When Ti (P63/mmc) is measured, the volume is 17.66 Å³/atom (diffraction). r2SCAN predicts that α-Ti (P63/mmc) has a V/N of 17.3 A^3/atom.